LaBi (Fm-3m): theory against experiment

Resistivity at 300 K. Calculations give 39.22 μΩ cm with PBEsol. Experiment gives 49.5 μΩ cm (single crystal, 300 K, AC transport in a PPMS).

Lattice constant a. Calculations give 6.656 Å with PBE and 6.555 Å with PBEsol. Measurements give 6.58 Å (NaCl type), 6.578 Å (NaCl type), 6.579 Å (NaCl type) and 6.57 Å (NaCl type (B1)).

Bulk modulus. Calculations give 51.69 GPa with r²SCAN+D4, 52.64 GPa with PBE+D4, 56 GPa with the RPA on the bulk modulus (on r²SCAN's orbitals), 53 GPa with r²SCAN+rVV10, 47.77 GPa with PBE, 46.4 GPa with PET-OMat-S (machine-learned potential), 53 GPa with PBEsol, 39.87 GPa with PET-MAD-S 1.6 (machine-learned potential), 48.7 GPa with MACE-MPA-0 (machine-learned potential) and 51 GPa with r²SCAN. Experiment gives 52 GPa (rock salt (B1), powder, high-pressure synchrotron XRD).